First-principles data

DFT-PBEsol gives GaAlCr5Mo (Pmm2, #25) (1 + 1 superlattice) a density of states within about 0.4 eV of the Fermi level of 0.662 states/eV per atom. v2-sregTM gives Ni4BC (P-3m1) (2 + 2 superlattice) a density of states within about 0.4 eV of the Fermi level of 0.466 states/eV per atom. DFT-PBEsol predicts that WIr2Ga (P4/mmm) has a density of states within about 0.4 eV of the Fermi level of 0.380 states/eV per atom. AM05 predicts that Sc6Ru4FeCo (Pmmm) (1 + 1 superlattice) has a density of states within about 0.4 eV of the Fermi level of 0.901 states/eV per atom, a spin polarisation near the Fermi level of -25.74 % and a largest spin moment on one atom of 1.825 μB. DFT-PBEsol gives Pt6PdCoSi2Ge2 (P1, #1) (2 + 2 superlattice) a density of states within about 0.4 eV of the Fermi level of 0.344 states/eV per atom. DFT-r2SCAN predicts that Sn4AgCuZrHf (Pmm2, #25) (1 + 1 superlattice) has a density of states within about 0.4 eV of the Fermi level of 0.411 states/eV per atom. r2SCAN+rVV10 gives Al2Ni2Pd2TiHf (Pmn21, #31) (2 + 2 superlattice) a density of states within about 0.4 eV of the Fermi level of 0.639 states/eV per atom. WC gives TaNi (Pmma) a density of states within about 0.4 eV of the Fermi level of 0.967 states/eV per atom. LDA (VWN) gives FeV2 (I4/mmm, #139) a density of states within about 0.4 eV of the Fermi level of 1.146 states/eV per atom, a spin polarisation near the Fermi level of 8.26 % and a largest spin moment on one atom of 0.232 μB. vdW-DF3-opt1 predicts that Sr2Pd4ZnGe3 (P-4m2) has a density of states within about 0.4 eV of the Fermi level of 0.521 states/eV per atom. vdW-DF3-opt1 gives Ag2B (P63/mmc, #194) a density of states within about 0.4 eV of the Fermi level of 0.341 states/eV per atom. WC predicts that RhMn3Ti2Zr2 (P4mm, #99) (2 + 2 superlattice) has a density of states within about 0.4 eV of the Fermi level of 1.052 states/eV per atom and a spin polarisation near the Fermi level of -33.77 %. HSE12 predicts that GaAu2 (Pnma, #62) (remark: doubtful: the cells may differ in a second way, such as a distortion that only some of them made, so their differences needn't come from the stated change) has a density of states within about 0.4 eV of the Fermi level of 0.211 states/eV per atom. DFT (LDA) predicts that ordered Ta0.5Nb0.5S2 (P-3m1, #164) (2 + 2 superlattice) has a density of states within about 0.4 eV of the Fermi level of 0.684 states/eV per atom. MGGAC gives Al3Co2Fe2Si (P4mm, #99) (2 + 2 superlattice) a density of states within about 0.4 eV of the Fermi level of 0.330 states/eV per atom, a spin polarisation near the Fermi level of -27.21 % and a largest spin moment on one atom of 1.028 μB. DFT-r2SCAN predicts that Au2SrBaSi2 (P-6m2, #187) (3 + 3 superlattice) has a density of states within about 0.4 eV of the Fermi level of 0.556 states/eV per atom. r2SCAN+rVV10 predicts that TiVMo2Se4Te4 (P3m1) (1 + 1 superlattice) has a density of states within about 0.4 eV of the Fermi level of 0.333 states/eV per atom, a spin polarisation near the Fermi level of 15.53 % and a largest spin moment on one atom of 1.309 μB. WC gives W2IrRh (Pmma) (1 + 1 superlattice) a density of states within about 0.4 eV of the Fermi level of 0.704 states/eV per atom. DFT-PBEsol predicts that AlCu2Nb (P4/mmm, #123) has a density of states within about 0.4 eV of the Fermi level of 0.526 states/eV per atom. DFT (LDA) predicts that RuNb (P4/mmm, #123) has a density of states within about 0.4 eV of the Fermi level of 1.134 states/eV per atom. rSCAN predicts that Sn2Ir (Fm-3m, #225) has a density of states within about 0.4 eV of the Fermi level of 0.403 states/eV per atom. rMS-RPBEl gives Hf3Ti3Al2 (Pmm2) (1 + 1 superlattice) a density of states within about 0.4 eV of the Fermi level of 0.920 states/eV per atom. DFT-PBEsol gives Ga3InPNAs2 (Pmm2, #25) (1 + 1 superlattice) a density of states within about 0.4 eV of the Fermi level of 0.094 states/eV per atom. DFT-HSE06 gives Cu4Pt3Pd3 (P2/c, #13) (2 + 2 superlattice) a density of states within about 0.4 eV of the Fermi level of 0.562 states/eV per atom. LAK predicts that Sn2Au5Cu5 (P2, #3) (1 + 1 superlattice) has a density of states within about 0.4 eV of the Fermi level of 0.274 states/eV per atom. DFT-PBEsol gives Hf2CSe (R3m, #160) a density of states within about 0.4 eV of the Fermi level of 0.146 states/eV per atom. DFT-r2SCAN gives NiCo (P4/nmm, #129) (2 + 2 superlattice) a density of states within about 0.4 eV of the Fermi level of 0.923 states/eV per atom, a spin polarisation near the Fermi level of -72.79 % and a largest spin moment on one atom of 1.942 μB. When NiCo (alloy, Fm-3m) is measured, the ordered moment is 1.8 μB (for Co, neutron diffuse scattering). WC gives GaInCu2Ag2Sc2 (P-4m2, #115) (1 + 1 superlattice) a density of states within about 0.4 eV of the Fermi level of 0.382 states/eV per atom. DFT-PBEsol gives Sc2MnFeCoAl (P2/m) (2 + 2 superlattice) a density of states within about 0.4 eV of the Fermi level of 0.955 states/eV per atom, a spin polarisation near the Fermi level of -6.79 % and a largest spin moment on one atom of 1.611 μB. MS-PBEl gives MgLuAu2Zn2 (P-3m1) a density of states within about 0.4 eV of the Fermi level of 0.401 states/eV per atom. AM05 gives MoSi2-type AlCr2 a density of states within about 0.4 eV of the Fermi level of 0.776 states/eV per atom. MGGAC gives TlZn2Nb (P4/mmm, #123) a density of states within about 0.4 eV of the Fermi level of 0.255 states/eV per atom.